Calculated properties

Within MACE-MPA-0 (machine-learned potential), SeSi3O8 (space group C2, monoclinic) is found to have a shear modulus (Hill average) of 32.38 GPa, a Young's modulus (Hill average) of 67.16 GPa, a Poisson's ratio (Hill average) of 0.037, a longitudinal speed of sound in a polycrystal of 5.021 km/s, a transverse speed of sound in a polycrystal of 3.481 km/s and an elastic Debye temperature of 456.1 K.
Within PBE, WO3 (space group P-421m, tetragonal) is found to have an energy relative to the P4/nmm structure of -4.25 meV/atom.
Cu3Au-type MnNi3 was studied in PBEsol, where its density equals 8.916 g/cm³, its mean distance to the nearest neighbour equals 2.478 Å, its lattice constant a equals 3.504 Å and its mean distance from the Ni site to its 12 nearest neighbours equals 2.478 Å. In experiments on MnNi3 (Pm-3m), a = 3.593 Å (L1_2).
Within PBEsol, RuCuAl4 (space group P21/m) (-1.5% uniaxial strain along [001]) (remark: doubtful) is found to have a mean transverse strain of 0.537 %.
Sc3BSn (space group Pm-3m, cubic) (in the Sc3BPb lattice) was studied in PBEsol, where its bulk modulus equals 83 GPa.
Ta (space group Im-3m, cubic) was studied in PBE, where its volume equals 18 Å³/atom. In experiments on it, the volume is 18.06 Å³/atom (diffraction).
Within r2SCAN, Pb2ZrTiO6 (space group Pmm2, orthorhombic) ((010)-plane biaxial strain: +2%, cell clamped out of plane) (remark: doubtful: it includes the strain energy of another functional's geometry) is found to have an energy relative to the unstrained cell of 17.23 meV/atom.
TeO2 (space group P212121, orthorhombic) was studied in PBE (remark: doubtful: it relaxed to a cell whose proportions differ from the given one's by over 8%), where its formation energy equals -0.8 eV/atom. Experiment gives TeO2 (P41212) a formation enthalpy of -77.1 kcal/mol, or -1.11 eV/atom (298 K).
rock-salt SnP was studied in r2SCAN, where its density of states within about 0.2 eV of the Fermi level equals 0.304 states/eV per atom and its mean Fermi velocity equals 14.34 10⁵ m/s.
Ta2Nb3C5 (space group R-3m, rhombohedral) ((0001) plane strained biaxially by +0.5%) was studied in PET-OMat-S (machine-learned potential), where its energy relative to the unstrained cell equals 0.862 meV/atom and its mean in-plane stress, positive in tension equals 2.427 GPa.
A free-standing 2D crystal of CdSn3O4 (in the MgSn3O4 lattice) was studied in PBEsol (remark: doubtful), where its electron affinity equals 3.9 eV.
Within HSE06@PBE, Cd4SeTe3 (space group I-42m) is found to have a theoretical smallest direct gap of 1.267 eV.
InGa2Al3As6 (space group P31m) was studied in PBE, where its lowest optical phonon at the zone centre (negative if imaginary) equals 59.03 cm⁻¹.
Within TPSS, TaTiRu2Co2 (space group Imm2) (-4.5% biaxial strain in the (010) plane) is found to have a density of states within about 0.2 eV of the Fermi level of 1.213 states/eV per atom.
Within PBEsol, TiVO4 (space group Cmmm, orthorhombic) (uniaxial strain ∥ [001]: +1%, transverse dimensions constant) is found to have a magnetic moment of 0.2 μB/atom.
Ge3Si5 (space group Cmm2, orthorhombic) (+1.6% axial strain in the [010] direction) was studied in MACE-MPA-0 (machine-learned potential), where its energy relative to the unstrained cell equals 1.957 meV/atom and its uniaxial stress, positive in tension equals 1.830 GPa.